First-principles data

At the HISS level, Al2PdCuZr2 (C2/m) shows a total magnetic moment per atom of 0.39 Bohr magnetons per atom.

According to DFT (PBEsol), SnCaSeO6 (P312) has a calculated electronic band gap of 2.25 eV.

As measured, GaS (3-layer polytype, R-3m) has a band gap of 2.55 eV (film, room-temperature photoluminescence). According to evGW@r2SCAN, GaS (R-3m) (-1.5% uniaxial deformation along [0001]) has a calculated electronic band gap of 2.75 eV.

According to PET-OMAD-S+D3(BJ) (machine-learned potential), In6Te5S (Cm) has a formation energy from the elements of -0.26 eV atom⁻¹.